Calculated properties

compound & symmetry & case & functional & remark & result & measured \\
\hline
YInTeS & R3m & - & r²SCAN & signs depend on the cell's orientation & nonlinear optical coefficient d$_{33}$ 39.9 pm/V; nonlinear optical coefficient d$_{22}$ 24.9 pm/V; nonlinear optical coefficient d$_{31}$ -12.4 pm/V & - \\
Sr$_{4}$As$_{2}$O & #139 & - & HSE06 + spin-orbit coupling & - & S$_{a}$ (undoped, 900 K) -512 uV/K; thermopower S (undoped, c direction, 900 K) -442 uV/K & - \\
orthorhombic silver gallium sulfide & - & - & r²SCAN & signs depend on the cell's orientation & piezoelectric coefficient e15 0.15 C/m2; piezoelectric coefficient e24 0.16 C/m2; piezoelectric coefficient e31 0.20 C/m2; piezoelectric coefficient e32 0.17 C/m2; piezoelectric coefficient e33 -0.30 C/m2 & - \\
CaZr2TeO8 & Cmmm & at 600 K & r²SCAN & - & κ$_{L}$ along a in a single 100 nm grain 4.7 W/(m·K); lattice contribution to the thermal conductivity along b within one grain of size 100 nm 3.6 W/(m·K); intragrain lattice thermal conductivity along c for a grain size of 100 nm 3.9 W/(m·K) & - \\
ZnCu$_{2}$SiSe$_{2}$S$_{2}$ & #42 & - & r2SCAN + spin-orbit coupling & - & 900 K thermoelectric power (TEP) without doping -442 uV/K & - \\
yttrium cobalt boride YCoB$_{2}$ & #62 & - & r²SCAN & - & root mean square displacement (RMSD) of Y along the crystallographic a axis at 298 K 0.058 Å; rms displacement of Y along the b axis at 298 K 0.062 Å; root mean square atomic displacement (Y, ∥ c, 298 K) 0.058 Å; root mean square displacement (RMSD) of Co along the crystallographic a axis at 298 K 0.063 Å; rms displacement of Co along the b axis at 298 K 0.062 Å; root mean square atomic displacement (Co, ∥ c, 298 K) 0.063 Å & - \\
hafnium iron palladium antimonide Hf$_{2}$FePdSb$_{2}$ & #122 & - & r2SCAN + spin-orbit coupling & The undoped crystal's own electrons and holes change the coefficient by 10 μV/K or more up to 10¹⁹ per cm³ at 900 K, and the second set's often at heavier doping and lower temperature too. Those values hang on the gap, and on giving electrons and holes the same relaxation time. HSE06 gives these bands a gap of 1.20 eV & S$_{a}$ (undoped, 600 K) -97 uV/K; S$_{a}$ (undoped, 900 K) -88 uV/K; thermopower S (undoped, c direction, 600 K) -572 uV/K; thermopower S (undoped, c direction, 900 K) -422 uV/K & - \\
potassium magnesium ruthenium hydride K$_{2}$MgRuH$_{6}$ & #164 & - & r²SCAN & - & mean on-site interatomic force constant (IFC) for K 30 N/m; mean on-site interatomic force constant (IFC) for Mg 141 N/m; mean on-site interatomic force constant (IFC) for Ru 441 N/m; mean on-site interatomic force constant (IFC) for H 72 N/m & - \\
bismuth niobate & #36 & - & r²SCAN & has imaginary modes; without LO-TO splitting & top zone-centre optical mode 877 cm-1 & BiNbO4 (Pnna): highest zone-centre phonon 894 cm⁻¹ (powder, Raman scattering at room temperature) \\
sodium hexachlororhodate(III) & #163 & at 300 kelvin & r²SCAN & - & median mean free path Λ of thermal energy carriers 16 nm; median speed of heat-carrying phonons 1.7 km/s; median lifetime of heat-carrying phonons 9.0 ps & - \\
manganese indium chromium selenide Mn$_{2}$InCr$_{3}$Se$_{8}$ & #166 & - & r²SCAN & - & specific isochoric heat capacity c$_{v}$ at T = 298 K 0.325 J/g·K & - \\
PbCl2-type barium fluoride & - & mobile holes (h⁺) & HSE06 + spin-orbit coupling & The holes are so heavy that they may hop rather than move in bands, which the calculation assumes & Seebeck coefficient (1e+18 cm⁻³ doping, 600 K) 854 uV/K; Seebeck coefficient (1e+19 cm⁻³ doping, 600 K) 656 uV/K; Seebeck coefficient (1e+20 cm⁻³ doping, 600 K) 457 uV/K; Seebeck coefficient (1e+21 cm⁻³ doping, 600 K) 262 uV/K & - \\